Calculated properties

With PBEsol, we obtain for SrCaTi2O6 [Imm2, orthorhombic] a crystallographic density Dx of 4.622 g/cc, an average nearest-neighbor distance ⟨dNN⟩ of 2.025 Å, a lattice constant a of 5.457 Å, a lattice parameter b of 7.672 Å, a unit cell dimension c of 5.482 Å and an average distance from the Ca site to its 12 nearest neighbors of 2.734 Å.
Measurements on RuSe2 (Pa-3) find a band gap of 0.9 eV. With PBE+D3(BJ), we obtain for RuSe2 [P-3m1, trigonal] a calculated Eg of 0.00 eV.
As measured, Ag3Sn (Pmmn) has a volume of 18.49 Å³/atom (diffraction). With PBEsol, we obtain for Ag3Sn [I4/mmm] an average volume per atom of 18.2 A^3/atom.
With PBEsol, we obtain for BaPtCd [P-6m2, hexagonal] a ΔHf of -0.52 eV atom⁻¹.
Calculations on TiSiO4 [Cc, monoclinic] with LDA (remark: doubtful: it includes the strain energy of another functional's geometry) yield a ΔHf of -3.10 eV atom⁻¹.
Calculations on face-centered cubic Hf with LDA yield a density of states N(E) averaged over approximately EF ± 0.2 eV of 1.380 states/eV per atom and a mean Fermi speed of 5.093 10⁵ m/s.
With PBEsol, we obtain for La3TiAl2O9 [P4/mmm] a magnetic moment per atom of 0.05 μB per atom.
Measurements on Cu (fcc, Fm-3m) find a density of 8.9 g/cm³ (298 K). Calculations on 4H-Cu with PBEsol yield a crystallographic density Dx of 9.213 g/cc, an average nearest-neighbor distance ⟨dNN⟩ of 2.524 Å, a lattice constant a of 2.524 Å, a unit cell dimension c of 8.301 Å and an average distance from the Cu site to its 12 nearest neighbors of 2.530 Å.
With PBEsol, we obtain for Pt3PdSi4 [Pm, monoclinic] ((010) biaxial strain, ε∥ = +2%, ε⊥ = 0) (remark: doubtful) an energy difference ΔE with respect to the unstrained lattice of 14.51 meV atom⁻¹.
With PBEsol, we obtain for AuIn [Imma] an average volume per atom of 20.3 A^3/atom.
With PBEsol, we obtain for AgHgIn6 [P-6m2] (-1.5% biaxial strain in the (0001) plane) a density of states N(E) averaged over approximately EF ± 0.2 eV of 0.418 states/eV per atom, an energy difference ΔE with respect to the unstrained lattice of 2.929 meV atom⁻¹ and an average in-plane normal stress (+ tensile, − compressive) of -1.144 GPa.
Calculations on a two-dimensional crystal of Sn3S4Se2 (-0.75% in-plane uniaxial strain perpendicular to the shortest lattice vector) with PBEsol yield a calculated lowest direct bandgap of 0.926 eV.